DFT results

calcite-type GaBO3 (temperature: 300) was studied in HSE06 hybrid DFT, where its lattice thermal conductivity along the most conductive direction at room temperature from the Boltzmann transport equation with HSE06 equals 15.87 W/(m·K), its mean phonon thermal conductivity κ_ph at room temperature for isotopically pure material (Boltzmann transport, HSE06) equals 15.94 W/(m·K), its proportion of heat-carrying phonon scattering due to 4-phonon interactions at room temperature (Peierls-Boltzmann equation, HSE06 hybrid functional) equals 2.9 %, its phonon mean free path at which the normalized cumulative κ_L reaches 0.5 (BTE with HSE06, T = 300 K) equals 34.3 nm, its BTE-calculated a-axis lattice thermal conductivity κ_L at room temperature at the HSE06 level equals 15.54 W/(m·K) and its HSE06 phonon thermal conductivity in the b direction at room temperature from Boltzmann transport theory equals 15.54 W/(m·K). Within r2SCAN meta-GGA, a Sr2LaO3(150) slab (No. 71) is found to have an E_surf of 0.57 J/m2. Within r2SCAN meta-GGA, Y4Al4O11 (No. 1) is found to have an optical dielectric constant calculated with r2SCAN of 4.64. Within r2SCAN meta-GGA, TiWSi4 (No. 123) is found to have a K_0 of 186 GPa. Within r2SCAN meta-GGA, Cu3Au-type TaIr3 is found to have an atomic volume of 14.8 Å³ per atom. As measured, it has a volume of 14.67 Å³/atom (diffraction). Within r²SCAN with the gap of HSE06, with independent particles, TlPb2LaSnSe4S (No. 160) (gap: HSE06, wavelength: 365, period: 100, width: 30, height: 100) is found to have a thin-film refractive index (n) at λ = 365 nm of 4.02 and a k_film(365 nm) of 2.55. Zn2HfTiN4 (No. 31) was studied in Meep, on r²SCAN with the gap of HSE06, where its metalens zone efficiency at 532 nm equals 67 %. Hf3Zr4TiO16 (No. 119) was studied in r2SCAN meta-GGA, where its ΔH_f equals -3.67 eV per atom. Within r²SCAN+rVV10, a Sc3AlO(111) slab (No. 221) is found to have an E_surf of 1.62 J/m2. TiAl5 (No. 182) was studied in r2SCAN meta-GGA, where its crystal density equals 3.17 g cm⁻³, its decomposition energy (negative if stable) equals 89 meV per atom, its cohesive energy per atom equals 3.98 eV per atom and its electronic density of states at the Fermi level N(E_F) equals 0.40 per eV per atom. Within r2SCAN meta-GGA, a MnFe3Ga(10-3) slab (No. 11) is found to have an E_vac − E_F of 4.44 eV. PbSnSe4 (P4122) (temperature: 300) was studied in Boltzmann equation in PET-MAD, on a structure that the potential relaxed and DFT didn't, where its κ_C/(κ_P + κ_C) at room temperature (phonon BTE, ML potential) equals 14.00 %, its relative weight of the four-phonon channel in the scattering of phonons that carry heat, from MLIP-based Boltzmann transport at room temperature equals 6.0 %, its phonon mean free path at 50% cumulative lattice thermal conductivity at room temperature (BTE, machine-learning potential) equals 51.3 nm, its κ_lat (a axis, 300 K, MLIP-BTE) equals 1.53 W/(m·K), its κ_lat along the b axis at room temperature from the phonon Boltzmann equation with a machine-learned potential equals 1.53 W/(m·K) and its κ_L,c(300 K) from MLIP + phonon BTE equals 1.74 W/(m·K). La5Ni2B2N5 (I4/mmm) was studied in r2SCAN meta-GGA, where its ΔH_f equals -1.26 eV per atom. In4GaP5 (Cmc21) was studied in HSE06 hybrid DFT, where its calculated min. direct gap equals 1.65 eV, its calculated band gap including spin-orbit coupling equals 1.61 eV, its crystal density equals 4.63 g cm⁻³ and its decomposition energy (negative if stable) equals 14 meV per atom. When Ga0.2In0.8P (alloy, F-43m) is measured, the band gap is 1.54 eV (single crystal, 300 K, direct, absorption). Within r2SCAN meta-GGA, SrLaZnTl (No. 63) (remark: the magnetic order is undecided) is found to have a maximum magnetic moment on an individual atom of 0.18 Bohr magnetons, a magnetization of 0.00 T, a magnitude of the spin polarisation P at the Fermi energy of 0.00 % and a magnetic energy difference ΔE = E_other − E_FM (lowest-energy other order) of -2 meV per magnetic atom. Within DFT (PBEsol), TaAlSi (Cmcm) is found to have an atomic volume of 15.2 Å³ per atom. Ba4O3 (R-3m) was studied in rev-vdW-DF2, where its crystal density equals 5.51 g cm⁻³, its decomposition energy (negative if stable) equals 46 meV per atom and its electronic density of states at the Fermi level N(E_F) equals 0.43 per eV per atom. CuNi4O5 (No. 63) was studied in r²SCAN+U, where its crystal density equals 6.74 g cm⁻³ and its decomposition energy (negative if stable) equals 19 meV per atom. The (11-20) surface of Cu3WSbTe3 (R3m) was studied in r2SCAN meta-GGA, where its E_surf equals 0.56 J/m2. CsRbAgTaTe4 (No. 2) was studied in r²SCAN+rVV10, where its atomic volume equals 38.4 Å³ per atom. CaMgSe2 (No. 166) was studied in r²SCAN+rVV10, where its net spin moment equals 0.00 Bohr magnetons per atom. BeAl2HfN4 (No. 7) was studied in r2SCAN meta-GGA, where its shear modulus μ equals 85 GPa and its modulus of elasticity in tension equals 220 GPa. Within r2SCAN meta-GGA, Na2Sr2N (No. 164) is found to have an atomic volume of 33.6 Å³ per atom. Within r2SCAN meta-GGA, CaTi4N5 (No. 166) is found to have a crystal density of 4.90 g cm⁻³, a decomposition energy (negative if stable) of 12 meV per atom, a cohesive energy per atom of 6.29 eV per atom and an electronic density of states at the Fermi level N(E_F) of 0.32 per eV per atom.